Calculations on the (010) surface plane of orthorhombic aluminum gallium arsenide (Al2GaAs3) (Imm2, #44) (t_film = 6.1 Å) with GGA-PBE yield an ionization potential of 5.2 eV.
With GGA-PBE, we obtain for a (110)-oriented slab of yttrium scandium indium nitride (YScInN3) (around 10 angstroms thick, outermost yttrium swapped out for lanthanum) an ionization potential of 2.9 eV.
Calculations on the (110) surface plane of Ge (10.0-Å-thick slab passivated with hydrogen) with GGA-PBEsol yield an ionization potential of 4.3 eV.
With GGA-PBE, we obtain for the (001) surface plane of tetragonal zinc bismuth oxide (ZnBi2O6) (P42/mnm, #136) (t_film = 19.9 Å) an ionization potential of 6.7 eV.
With r2SCAN+D3(BJ)-ATM, we obtain for a 2D slab of monoclinic lithium aluminum gallium sulfide (Li3AlGa2S6) (C2, #5) (1L) an ionization potential of 7.3 eV.
With r²SCAN, we obtain for the (001) surface plane of tetragonal lithium scandium oxide (LiScO2) (P41212, #92) (t_film = 9.9 Å) an ionization potential of 5.2 eV.
With GGA-PBE, we obtain for the (11-20) surface plane of rhombohedral ordered AlAs0.5Sb0.5 (R3m, #160) (t_film = 12.7 Å) an ionization potential of 5.0 eV.
With r2SCAN+D3(BJ), we obtain for a 2D slab of hexagonal ordered GaSe0.5S0.5 (P63mc, #186) (N = 3 layers) (remark: doubtful) an ionization potential of 6.1 eV.
With DFT-LDA, we obtain for the (11-20) surface of Al3BAs4 (R3m) (3.8 Å film) an ionization potential of 5.6 eV.
Experiment gives the (110) surface of InAs (F-43m) an ionisation energy of 5.42 eV ((110) face). With GGA-PBE, we obtain for the (110) surface plane of indium arsenide (InAs) (t_film = 4.3 Å) an ionization potential of 5.0 eV.
Calculations on the (100) surface plane of tetragonal ordered Si0.5Ge0.5C (P-4m2, #115) (7.9-Å-thick slab passivated with hydrogen) with SCAN yield an ionization potential of 4.9 eV.
Calculations on a 2D slab of ordered In0.5Ga0.5Te with GGA-PBEsol (remark: doubtful) yield an ionization potential of 5.3 eV.
With HSE06@PBE, we obtain for the (10-10) surface plane of trigonal magnesium tin sulfide (Mg2SnS3) (P-3m1, #164) (t_film = 16.4 Å) an ionization potential of 4.4 eV.
With r2SCAN+rVV10, we obtain for the (100) surface plane of tetragonal ThOSe (P4/nmm, #129) (t_film = 6.0 Å) an ionization potential of 4.9 eV.
With GGA-PBEsol, we obtain for a 2D slab of orthorhombic ordered Sn0.5Ge0.5Se (Pmc21, #26) (N = 2 layers) (remark: doubtful) an ionization potential of 4.8 eV.
With PBE+D3(BJ), we obtain for the (010) surface of CsGeBr2Cl (Cm) (8.0 Å film) an ionization potential of 5.9 eV.
With BLYP+D3(BJ), we obtain for a sheet of In2SeS (R3m) (3 layers) (remark: doubtful) an ionization potential of 5.6 eV.
With GGA-PBE, we obtain for the (11-20) surface plane of trigonal rubidium palladium carbide (Rb2PdC2) (P-3m1, #164) (t_film = 8.0 Å) an ionization potential of 2.6 eV.
Experiment gives BaTe (cubic, Fm-3m) an ionisation energy of 4.8 eV (298 K, photoelectric threshold). With GGA-PBEsol, we obtain for the (110) surface plane of NaCl-type BaTe (t_film = 9.8 Å) an ionization potential of 4.1 eV.
Calculations on the (100) surface plane of orthorhombic In2PBr (Pmn21, #31) (t_film = 8.3 Å) with GGA-PBEsol yield an ionization potential of 5.0 eV.
In the lab, CdS (P63mc) shows an ionisation energy of 7.21 eV. With HSE, we obtain for the (001) surface of rock-salt CdS (Fm-3m) (13.6 Å film) an ionization potential of 5.6 eV.
Calculations on the (110) surface plane of tetragonal Li4NH (I41/a, #88) (t_film = 8.5 Å) with r²SCAN yield an ionization potential of 3.6 eV.
Calculations on a sheet of InGaTeSe with GGA-PBEsol (remark: doubtful) yield an ionization potential of 5.4 eV.
With HSE, we obtain for a 2D slab of monoclinic ordered BiSbSe0.5Te2.5 (C2/m, #12) (N = 2 layers) an ionization potential of 5.0 eV.